ZrV3Si4 (zirconium vanadium silicide) in Pm / PET-OMat-S (machine-learned potential) / volume 14.4 Å³/atom
Hf2W5N7 (hafnium tungsten nitride) in C2/m / PBE / mean distance from the W site to its 6 nearest neighbours 2.224 Å
FeGe2 (iron germanide) in Fmmm / r2SCAN+rVV10 / density of states within about 0.4 eV of the Fermi level 0.309 states/eV per atom / largest spin moment on one atom 1.864 μB; vs experimental value: FeGe2 (I4/mcm): ordered moment 1.2 μB (for Fe)
hexagonal BN, at p = 1.5 GPa / GW (G0W0@LDA) / computed band gap 4.67 eV; vs experimental value: BN (hexagonal, P63/mmc) at ambient pressure: band gap 6.4 eV (approximate)
rock-salt ScSb in Fm-3m, ε_[001] = -2%, uniaxial / LDA / volume 23.4 Å³/atom; vs experimental value: unstrained ScSb (Fm-3m): volume 25.14 Å³/atom (diffraction)
Ge2Se3S, 2D slab, in the unit cell of Sn2Se3S / HSE06 / computed band gap 0.80 eV
wurtzite AlSb in P63mc / PBEsol (remark: doubtful) / mean electronic relative permittivity 11.73; vs experimental value: AlSb (zincblende, F-43m): electronic permittivity 10.24 (from refractive index)
InAlBi2 in P-4m2, +2.4% biaxial strain in the (001) plane / rSCAN / computed band gap 0.00 eV
HgZnS2 (mercury zinc sulfide) in P63mc / PBEsol / elastic Debye temperature 226.2 K
PdPtNi6 intermetallic in P4/mmm / WC / net moment 0.60 μB/atom
cubic ZrO / MS2 / density of states within about 0.2 eV of the Fermi level 0.486 states/eV per atom
Na2PdC2 in P-3m1, -2% biaxial strain in the (0001) plane / PBE / mean electron mass 0.23 m_e